SevenNet-l3i5 (machine-learned potential) predicts that AlSiGeNbO8 [I-4m2] has a lowest q = 0 optical phonon frequency ν_opt (minus sign if imaginary) of -94.04 cm^-1. DFT (PBE) predicts that triclinic lithium manganese dioxide [#2] (-1.5% (001) biaxial strain) has an electron band mass of 1.90 m₀. DFT (PBEsol) predicts that tetragonal SrPbZrTiO6 [#99] (+3% [001] uniaxial strain, lateral dimensions fixed) has an average nearest-neighbour interatomic distance of 2.080 angstrom, a distance from titanium to the closest atom in its first coordination shell of 1.775 angstrom and a longest Ti–neighbour distance in the first coordination sphere of 2.237 angstrom. DFT (PBE) gives hexagonal Ta3V3Mn4Ge6 (tantalum vanadium manganese germanide) [#189] a volume per atom of 14.5 Å³/atom. PBE+D3 predicts that rhombohedral Na2Li2OS [#160] (remark: doubtful: it includes the strain energy of another functional's geometry) has an E_f of -1.30 eV per atom. DFT (PBEsol) gives AgAu3O2 [R-3m] (+0.75% biaxial strain in the (0001) plane) a strain along the (0001) plane normal of -1.157 %. DFT (PBE) predicts that orthorhombic TaWO4 (tantalum tungsten oxide) [#65] (remark: without LO-TO splitting) has a highest-frequency Γ mode without LO–TO splitting of 674 cm^-1. MACE-MPA-0 (machine-learned potential) gives tetragonal Ca2ZrHfO6 (calcium zirconium hafnium oxide) [#123] an E_f of -3.31 eV per atom. LDA (VWN) predicts that tetragonal BaYMn2O5 (barium yttrium manganese oxide) [#123] (remark: not the ground state) has a net spin moment of 0.82 μ_B/atom. In the lab, BaYMn2O5 (P4/nmm) shows a saturation moment per atom of 0.1056 μB (powder, magnetization). PBE+U gives tetragonal CaFeF4 (calcium iron fluoride) [#140] a net spin moment of 0.67 μ_B/atom. PBE0@PBE predicts that wurtzite zinc monoselenide ((0001) plane strained biaxially by +3%, remaining dimensions unchanged) has a calculated E_g of 2.64 eV. Measurements on unstrained ZnSe (wurtzite, P63mc) find a band gap of 2.8 eV (300 K, direct). PW91 predicts that beta-MnO2 [P42/mnm] (remark: not the ground state; doubtful) has an electronic DOS in a window of about ±0.2 eV centered on the Fermi energy of 0.126 states/eV per atom and a spin polarization around the Fermi energy of 69.51 %.